- Rb2I2BrCl (Cm), +3.38% shear strain between [001] and [010]: DFT-r2SCAN mean nearest-neighbor separation 3.073 Å, shortest center-to-vertex distance in the Rb coordination polyhedron 3.307 Å, longest Rb bond length in the first coordination shell 3.895 Å
- titanium nitride (Ti3N4) (R-3m): PET-OMat-S (machine-learned potential) lowest ω_opt(Γ) (< 0 if imaginary) -149.3 cm-1
- cobalt boride (CoB) (Pnma), applied [001]–[010] shear of +1.5%: HISS (remark: without LO-TO splitting) highest optical phonon frequency at Γ 745 cm-1
- Mg-Rh-Al compound MgRh2Al (Fm-3m): DFT-r2SCAN D(E) averaged from about 0.2 eV below to about 0.2 eV above EF 0.265 states/eV per atom, average vF 8.817 10⁵ m/s, arithmetic mean of the Voigt and Reuss shear moduli 100.1 GPa, Hill-averaged Young's modulus 252.0 GPa, elastic constant C11 308.2 GPa, elastic constant C12 107.4 GPa
- potassium silver zinc oxide (KAgZn3O4) (Cm), +0.8% isotropic strain within the (010) plane: DFT-HSE06 a-axis length 12.08 Å, b-axis lattice constant 3.310 Å, lattice constant c 8.539 Å, mass per unit volume 5.422 g cm⁻³, mean nearest-neighbor separation 2.062 Å, shortest center-to-vertex distance in the Ag coordination polyhedron 2.208 Å
- barium bismuth tantalum oxide (Ba2BiTaO6) (R-3): DFT-PBEsol cell volume per atom 15.5 Å3/atom
- BiO6SbZn2 (R-3): SCAN+rVV10 cell volume per atom 13.0 Å3/atom
- Ni-Al compound Ni2Al (Fd-3m): DFT-r2SCAN mass per unit volume 6.769 g cm⁻³, mean nearest-neighbor separation 2.456 Å, a-axis length 6.568 Å, average of the 16 shortest interatomic distances from the Al site 2.753 Å
- AsIn2N (R3m): DFT-r2SCAN cell volume per atom 21.5 Å3/atom
- AlAs2Ga3P2 (Fmm2), applied [010]–[001] shear of +1.8%: WC calculated direct band gap 1.231 eV
- In3SbTe2 (Immm): DFT-r2SCAN D(E) averaged from about 0.2 eV below to about 0.2 eV above EF 0.277 states/eV per atom
- sodium gold cobalt oxide (Na2AuCoO4) (Cm), +1.5% isotropic strain within the (100) plane: HSE12s largest single-site spin moment (m_max) 1.848 μB, energy relative to the unstrained structure 1.984 meV atom⁻¹, mean in-plane stress σ∥ (positive = tensile) 1.460 GPa
- W-Ni compound WNi4 (I4/m): DFT-r2SCAN a-axis length 5.684 Å, lattice constant c 3.515 Å, mass per unit volume 12.24 g cm⁻³, mean nearest-neighbor separation 2.509 Å, shortest center-to-vertex distance in the W coordination polyhedron 2.517 Å, longest W bond length in the first coordination shell 2.542 Å [experiment: a = 5.73, c = 3.553 Å (tetragonal b.c., ordered, X-ray diffraction)]
- ScTeH (P-6m2): PBE0 elastic constant C33 169.4 GPa, elastic constant C44 69.85 GPa, Poisson's ratio (Hill) 0.210, longitudinal sound speed in the polycrystalline material 5.289 km s⁻¹, polycrystalline transverse sound velocity 3.205 km s⁻¹, elastic-constant Debye temperature TD 414.5 K
- HgSO4 (Pmn21): DFT-HSE06 calculated VBM–CBM gap 3.18 eV [experiment: band gap = 4.13 eV (298 K, UV-Vis-NIR transmittance)]
- lanthanum scandium oxide (LaScO3) (P-6m2): DFT-r2SCAN static dielectric constant κ 16.4 [experiment: LaScO3 (Pnma): static permittivity = 30 (298 K)]